First-principles data

1. inverse Heusler Mn2CoGe [F-43m, #216], (110) slab, thickness t = 6.0 Å: PBEsol (remark: doubtful: the run may have ended in a false, metastable or unconverged electronic or spin state) γ_surf 2.36 J/m2
2. KHfBr2Cl [Cmcm]: SCAN (remark: doubtful: it includes the strain energy of another functional's geometry) heat of formation -1.58 eV per atom
3. SrCo2GeN [Cmcm, #63], (100) slab, thickness t = 3.9 Å: HSE06 computed band gap Eg 0.00 eV
4. SrHOCl [P6_3mc, #186], Br-for-Cl substitution (Br(Cl)), 1 out of 8: r2SCAN lattice parameter along the a axis 4.157 angstrom, cell length c 10.03 angstrom, ⟨d⟩ from the doped site to its 13 NNs 3.220 angstrom, ΔV/V (per-atom volumes) 1.155 %
5. Pd2Au2Ag3 [C2/m], (110) surface, 7.3 Å film: r²SCAN+SOC density of electronic states g(E) within roughly 0.2 eV on either side of the Fermi level 0.342 states/eV per atom
6. BaPd3Ga4 [P4/mmm, #123], neutral Ba interstitial (Ba(i)), 32-atom simulation cell: HSE06 density of electronic states g(E) within roughly 0.4 eV on either side of the Fermi level 0.375 states/eV per atom
7. CrIr3 [Pm-3m], (111) surface, 6.5 Å film: PBEsol (remark: doubtful: the cells may be in different spin or electronic states, so their differences needn't come from the stated change) electron spin polarization in an energy window around EF 4.12 %
8. Mg2CdZnTe4 [R3m, #160]: HISS computed smallest direct gap 2.422 eV
9. Pt7Ge [Fm-3m, #225], neutral Pt vacancy (V(Pt)) (next to 2 Ge and 10 Pt), 32-atom simulation cell: HSE06 density of electronic states g(E) within roughly 0.4 eV on either side of the Fermi level 0.675 states/eV per atom
10. CsK5S6 [Amm2, #38]: r2SCAN effective mass of electrons 0.52 m_e
11. CuAu-ordered CuInS2 [P-4m2]: r²SCAN+D3(BJ) heat of formation -0.69 eV per atom [experimental value: CuInS2 (I-42d): formation enthalpy -221.7 kJ/mol, or -0.5744 eV/atom]
12. Hf2Pd2Cu2InGa [P-4m2], neutral In-on-Ga antisite, 32-atom cell: r2SCAN mean radial shift ⟨Δr⟩ of the defect's first neighbours (negative if inward) 0.076 angstrom, largest atomic shift in the host crystal 0.080 angstrom
13. NbSi4C5 [I-4m2, #119], neutral C on the Si site (C(Si)) (site 2 of 2), 50-atom simulation cell: PBEsol density of electronic states g(E) within roughly 0.4 eV on either side of the Fermi level 0.257 states/eV per atom
14. Ta3AlC2 MAX phase, Na-for-Ta substitution (Na(Ta)) (3-fold site), 1 out of 24: r2SCAN lattice parameter along the a axis 3.104 angstrom, cell length c 19.17 angstrom, ⟨d⟩ from the doped site to its 3 NNs 2.341 angstrom, ΔV/V (per-atom volumes) 0.956 %
15. MgYCuP2 [P3m1, #156]: r²SCAN+D3(BJ) effective mass of electrons 0.48 m_e
16. Ba3In2P4 [C2/m, #12]: r2SCAN avg. NN distance (P) 2.585 angstrom
17. Ag5Al4 [I4/mmm, #139], neutral interstitial C (C(i)), 27-atom simulation cell: r²SCAN+D3(BJ) density of electronic states g(E) within roughly 0.4 eV on either side of the Fermi level 0.304 states/eV per atom
18. BaI2O6 [C2/c, #15], (010) slab, thickness t = 7.9 Å: vdW-DF-cx E_vac − E_VBM 6.37 eV
19. Ga2AlB2P5 [Cm, #8], (010) slab, thickness t = 5.3 Å: r2SCAN γ_surf 1.07 J/m2
20. Cs2CaClI3 [Immm, #71]: r²SCAN+D3(BJ) (remark: doubtful) harmonic mean of the directional hole effective masses 1.635 m_e
21. Cs2CuBrCl6 [I4/mmm, #139], (100) slab, thickness t = 3.7 Å: PBEsol E_vac − E_VBM 6.04 eV
22. Cd8S7Se [Pmm2, #25], Cu-for-Cd substitution (Cu(Cd)) (site 2 of 6), 1 out of 16: LDA (remark: doubtful: the moment doesn't fit the electron count, so bands are partly filled on this k-mesh) total spin magnetic moment of the cell 0.799 μB, maximum local spin moment 0.256 μB
23. Tl3Sb2AsTe6 [C2/m, #12]: r2SCAN average distance from As to its 6 nearest neighbors 2.946 angstrom, average distance from Sb to its 6 nearest neighbors 3.091 angstrom
24. PdAuAg4 [C2/m], (100) surface, 4.3 Å film: PBEsol density of electronic states g(E) within roughly 0.2 eV on either side of the Fermi level 0.312 states/eV per atom
25. NaNiO2 [Pmmn, #59], (010) slab, thickness t = 11.3 Å: HSE06 (remark: doubtful: a missing or small moment may come from starting with too little spin, or none) work function Φ 4.72 eV
26. NiCu2 [P-3m1, #164]: PBEsol heat of formation 0.00 eV per atom
27. Ba3SiO [Pnma], (001) surface, 14.8 Å film: r²SCAN+rVV10 γ_surf 0.60 J/m2
28. Zr3Pd4P4 [Immm, #71], neutral P vacancy (V(P)) (8-fold site), 33-atom simulation cell: r2SCAN density of electronic states g(E) within roughly 0.4 eV on either side of the Fermi level 0.391 states/eV per atom
29. La6As2S [C2/m, #12]: PBEsol volume per atom 28.8 Å3/atom
30. φ-AgIn2 [I4/mcm, #140], Cu-for-Ag substitution (Cu(Ag)), 1 out of 8: r2SCAN (remark: doubtful: the k-mesh, or the interpolation on it, may be too coarse) lattice parameter along the a axis 6.886 angstrom, cell length c 5.577 angstrom
31. ScInN2 [Pmc21], (010) surface, 6.1 Å film: r2SCAN γ_surf 1.37 J/m2
32. AmP [Fm-3m]: HISS density of electronic states g(E) within roughly 0.2 eV on either side of the Fermi level 0.689 states/eV per atom, electron spin polarization in an energy window around EF 98.41 %, maximum local spin moment 6.011 μB